Calculated properties

1. TiWCSi (space group R3m), +2.4% biaxial strain in the (0001) plane, other dimensions held: HSE06 computed electronic band gap 0.00 eV
2. CaAgAsS4 (space group I-4), I-4 order with 78% unlike pairs: SCAN (remark: doubtful: the cells may differ in a second way, such as a distortion that only some of them made, so their differences needn't come from the stated change) computed electronic band gap 1.36 eV
3. Zr4MoCN4 (space group Imm2): N12 computed electronic band gap 0.00 eV
4. Ag2AlGaSSe3 (space group P1): GW (G0W0 from r2SCAN) computed electronic band gap 2.20 eV
5. zircon-type BiVO4, +2.25% uniaxial strain along [001], other dimensions held: HSE06 computed electronic band gap 3.92 eV
6. high-pressure UO3: DD-r2SCANH computed electronic band gap 4.43 eV [observed: UO3 (phase not stated): band gap = 2.3 eV]
7. SnGa4S7 (space group Pc): PBE0 computed electronic band gap 3.99 eV [observed: band gap = 3.1 eV (monoclinic)]
8. ScOF (space group Pmmn): MVS computed electronic band gap 5.24 eV
9. monoclinic BaBiO3 (space group C2/m), at 12 GPa: HISS computed electronic band gap 1.56 eV
10. CrMn3S6 (space group R-3): HSE06 computed electronic band gap 0.00 eV
11. C4S6 (space group P21/c), -2% biaxial strain in the (010) plane: HSE06+D3 computed electronic band gap 2.54 eV
12. CaAlCl6 (space group Fm-3m): HSE06 computed electronic band gap 0.00 eV
13. MgSc4Al5 (space group P4/mmm), -1.5% biaxial strain in the (001) plane: PBEsol computed electronic band gap 0.00 eV
14. hexagonal diamond Si (space group P63/mmc): GW (G0W0 from PBE) computed electronic band gap 1.00 eV [observed: optical gap = 1.2 eV (4H, single crystal)]
15. AgHg2GaS2Se2 (space group Cm), on the lattice of AgCd2GaS2Se2: HSEsol computed electronic band gap 0.55 eV
16. Sn4Ge2STe5 (space group P3m1): HSE06 computed electronic band gap 0.50 eV
17. D03 Fe3Si: PBEsol+DMFT computed electronic band gap 0.00 eV [observed: band gap = 0 eV (metallic, no gap)]
18. MnFe8Co3Pd4 (space group P4mm): TM computed electronic band gap 0.00 eV
19. PbCdS2 (space group P3m1), at 2 GPa: HSE06@PBE computed electronic band gap 1.68 eV
20. NbWMo2 (space group Fm-3m), on the lattice of NbWCr2: HSE06 computed electronic band gap 0.00 eV
21. InS (space group Pnnm), -1.5% uniaxial strain along [100]: DD-RSH-CAM computed electronic band gap 2.48 eV [observed: unstrained InS (Pnnm): band gap = 1.9 eV (single crystal, 300 K, optical measurements)]
22. Ga8As3Sb5 (space group P3m1), +0.75% shear strain between [11-20] and [1-100]: HSE06 computed electronic band gap 0.00 eV
23. Mo3PtB4 (space group Pmmm): AM05 computed electronic band gap 0.00 eV
24. Rb2SnClBr5 (space group I4mm): DD-RSH-CAM computed electronic band gap 4.16 eV